First-principles data

With r2SCAN meta-GGA, we obtain for C14 YOs2 (P63/mmc) (-1.5% biaxial strain in the (0001) plane) a strain normal to the (0001) plane of 1.560 %.
With DFT (PBEsol), we obtain for a 2D slab of TiZrSe₄ a mean distance to the nearest neighbour of 2.575 Å, a height between the outermost atoms of 3.184 Å, a lattice constant a of 3.605 Å, a lattice constant b of 6.248 Å and a mean distance from the Ti site to its 6 nearest neighbours of 2.560 Å.
Calculations on AuNiB (No. 31) with SevenNet-l3i5 (machine-learned potential) (remark: doubtful: it relaxed to a cell whose proportions differ from the given one's by over 8%) yield a shear modulus (Hill average) of 39.69 GPa, a Young's modulus (Hill average) of 110.8 GPa, a Poisson's ratio (Hill average) of 0.397, a longitudinal speed of sound in a polycrystal of 4.380 km/s, a transverse speed of sound in a polycrystal of 1.814 km/s and an elastic Debye temperature of 265.2 K.
With DFT (PBEsol), we obtain for WMo6 (Fmmm) a density of states within about 0.2 eV of the Fermi level of 0.566 states/eV per atom.
With PET-OMat-S (machine-learned potential), we obtain for HfVTaN3 (P3m1) a bulk modulus of 258 GPa.
Calculations on KAlF₄ (No. 119) with DFT-LDA yield an elastic constant C13 of 24.48 GPa, an elastic constant C33 of 48.50 GPa and an elastic constant C44 of 19.34 GPa.
Calculations on VBrCl (Cm) (at 0.5 GPa) with PBE0 yield a calculated band gap of 4.74 eV.
With r2SCAN meta-GGA, we obtain for Cs₂LiLaF₆ (No. 225) a volume of 18.1 Å³ per atom.
Calculations on wurtzite AlN (No. 186) (-0.5% (0001) biaxial strain) with HSE06@PBE yield a calculated smallest direct gap of 5.499 eV. In experiments on unstrained AlN (wurtzite, P63mc), the band gap is 6.2 eV (298 K).
With GFN1-xTB (tight binding), we obtain for W2S3Se (Cm) (-2% biaxial strain in the (100) plane) a calculated smallest direct gap of 1.796 eV.
Calculations on SnSiO4 (F-43m) with HSE06@PBE yield a calculated band gap of 4.91 eV.
With DFT (PBEsol), we obtain for NbWMoSi6 (Fmm2) a volume of 13.7 Å³ per atom.
With r2SCAN meta-GGA, we obtain for orthorhombic RuB₂ ([001] axis strained by +2%, remaining dimensions unchanged) a lowest optical phonon at the zone centre (negative if imaginary) of 138.1 cm⁻¹.
Calculations on t-ZrO₂ (-1.6% [100] uniaxial strain) with DFT (PBEsol) yield an energy relative to the unstrained cell of 2.249 meV/atom and a uniaxial stress, positive in tension of -3.891 GPa.
With SevenNet-l3i5 (machine-learned potential), we obtain for Tl₂DyCuCl₆ (No. 225) a formation energy of -1.42 eV per atom.
With DFT (PBE), we obtain for Sn₃Ge₃Si₄ (No. 44) (+1.2% (100) biaxial strain) a longest distance from Sn to its first shell of neighbours of 2.666 Å and a strain normal to the (100) plane of -0.624 %.
With DFT (PBEsol), we obtain for wurtzite SiGe (P63mc) a density of 3.946 g/cm³, a mean distance to the nearest neighbour of 2.393 Å, a lattice constant a of 3.899 Å, a lattice constant c of 6.438 Å and a shortest distance from Si to another atom of 2.393 Å.
With SevenNet-l3i5 (machine-learned potential), we obtain for LiAuTa₂O₆ (No. 146) a bulk modulus of 118 GPa.
Calculations on Pb₂ZrRuO₆ (No. 225) (under 8 GPa pressure) with MACE-MPA-0 (machine-learned potential) yield a volume of 13.1 Å³ per atom.
With r2SCAN meta-GGA, we obtain for In₃GaN₄ (No. 6) ([010] axis strained by +3%, remaining dimensions unchanged) an energy relative to the unstrained cell of 9.317 meV/atom and a uniaxial stress, positive in tension of 6.730 GPa.
Calculations on LaSbAl₂O₆ (No. 155) with SevenNet-0+D3(BJ) (machine-learned potential) yield a volume of 10.7 Å³ per atom.
Calculations on c-BAs with DFT (PBE) yield a static dielectric constant of 9.9.
With LAK, we obtain for BaCu₃Ru₄O₁₂ (No. 204) a density of states within about 0.4 eV of the Fermi level of 0.474 states/eV per atom, a spin polarisation near the Fermi level of -11.56 % and a largest spin moment on one atom of 1.319 μB.
Calculations on Bi2S3 (Pnma) with PBE+D3(BJ) yield an electron effective mass of 0.40 electron masses. When Bi2S3 (Pnma) is measured, the electron mass is 0.76 m_e (polycrystal, 3.4e+19 carriers per cm³, 295 K).
Calculations on cubic InN with DFT (PBE) yield a volume of 16.1 Å³ per atom. In experiments on InN (P63mc), the volume is 15.39 Å³/atom (diffraction).
With DFT (PBEsol), we obtain for Zn₅SSe₂Te₂ (No. 44) (-2.4% [100] uniaxial strain) a volume of 23.6 Å³ per atom.
With DFT (PBE), we obtain for SnSi₇Ge₈ (No. 8) a calculated smallest direct gap of 0.394 eV.
Calculations on ZrTaSi4 (Amm2) with SevenNet-0 (machine-learned potential) yield a formation energy of -0.54 eV per atom.
With DFT (PBEsol), we obtain for TaMoGe₂Si₂ (No. 38) (remark: doubtful: it includes the strain energy of another functional's geometry) a formation energy of -0.36 eV per atom.
With r2SCAN meta-GGA, we obtain for K₄ZnP₂ (No. 166) (+4.5% [0001]/[11̄00] shear strain) (remark: doubtful) a hole mass (harmonic mean over directions) of 2.677 m_e.
With DFT (PBEsol), we obtain for a sheet of Sc2PCl2I (+1.5% biaxial strain in its plane) an electron affinity of 3.73 eV.
Calculations on zincblende CdS with DFT (PBEsol) yield a Poisson's ratio (Hill average) of 0.370, a longitudinal speed of sound in a polycrystal of 4.205 km/s, a transverse speed of sound in a polycrystal of 1.911 km/s and an elastic Debye temperature of 219.9 K. Experimentally, CdS (P63mc) has a Poisson's ratio of 0.38 and a longitudinal speed of sound of 4.5 km/s (300 K). Experimentally, CdS (hexagonal, class 6mm, P63mc) has a transverse speed of sound of 1800 m/s (piezoelectrically stiffened shear mode v4D). Experimentally, CdS (wurtzite, P63mc) has a Debye temperature of 219 K (0 K).